- LaC [I4/mmm, no. 139]: r2SCAN formation energy per atom 0.13 eV/atom
- Ga₄AlBN₆ [R3, no. 146], +1% uniaxial strain along [0001]: MACE-MPA-0 (machine-learned potential) ΔE vs. the undeformed cell 0.905 meV atom⁻¹, uniaxial stress (tension positive) 2.837 GPa
- WSTe [R3m, no. 160], at 3 GPa: MACE-MPA-0+D3(BJ) (machine-learned potential) cell volume per atom 20.0 Å^3/atom
- ordered HgSe₀.₇₅S₀.₂₅ [Amm2, no. 38], -3% uniaxial strain along [010]: MACE-MPA-0 (machine-learned potential) (remark: without LO-TO splitting) maximum zone-center phonon frequency (no LO-TO splitting) 214 cm^-1
- tetragonal scheelite BiVO₄ [I4₁/a, no. 88]: r2SCAN (remark: without LO-TO splitting) maximum zone-center phonon frequency (no LO-TO splitting) 825 cm^-1; vs expt.: BiVO4 (C2/c): highest zone-centre phonon = 831 cm⁻¹ (295 K, Raman scattering)
- ZrSi₅N₈ [R3̄m, no. 166]: AM05 calculated band-gap energy 1.49 eV
- CuZn₂Si [Pmm2, no. 25]: r2SCAN electronic DOS in a window of about ±0.2 eV centered on the Fermi energy 0.291 states/eV per atom, mean Fermi speed 9.539 10⁵ m/s, polarization-averaged intraband plasma energy 8.243 eV
- Cs₂LiTlCl₆ [Fm3̄m, no. 225], +1.5% biaxial strain in the (001) plane: PBEsol ΔE vs. the undeformed cell 1.354 meV atom⁻¹, mean in-plane stress σ∥ (positive = tensile) 0.500 GPa
- LaYRu₂Co₂B₄ [C222, no. 21]: r2SCAN+SOC cell volume per atom 13.9 Å^3/atom
- Mg3PtPd2 [P4/mmm]: HISS electronic DOS in a window of about ±0.4 eV centered on the Fermi energy 0.208 states/eV per atom
- BSe [R-3m], -2% biaxial strain in the (0001) plane: MACE-MPA-0+D3(BJ) (machine-learned potential) (remark: doubtful: it relaxed to a cell whose proportions differ from the given one's by over 8%) cell volume per atom 17.7 Å^3/atom
- Pb₂HgSTe₂ [Imm2, no. 44]: LDA cell volume per atom 27.7 Å^3/atom
- CaAg3Si2 [P6/mmm]: PET-OMat-S (machine-learned potential) (remark: without LO-TO splitting) maximum zone-center phonon frequency (no LO-TO splitting) 256 cm^-1
- Al₄N₃P [I4̄2m, no. 121]: PBEsol hole eff. mass (directional harmonic avg.) 0.758 m0, Hill shear modulus 86.22 GPa, Young's modulus (Voigt–Reuss–Hill average) 218.7 GPa, elastic constant C11 245.7 GPa, elastic constant C12 118.7 GPa
- Rb₂HfCl₆ [R3̄, no. 148]: r2SCAN+D3(BJ)-ATM cell volume per atom 28.5 Å^3/atom
- Ti₆NbAlC₄ [P6̄m2, no. 187]: HISS electronic DOS in a window of about ±0.4 eV centered on the Fermi energy 0.341 states/eV per atom